Within MS2, zinc blende BP (space group F-43m, no. 216) is found to have an a of 4.523 Å. Experiment gives BP (F-43m) a = 4.536 Å (zinc blende, powder, X-ray diffraction).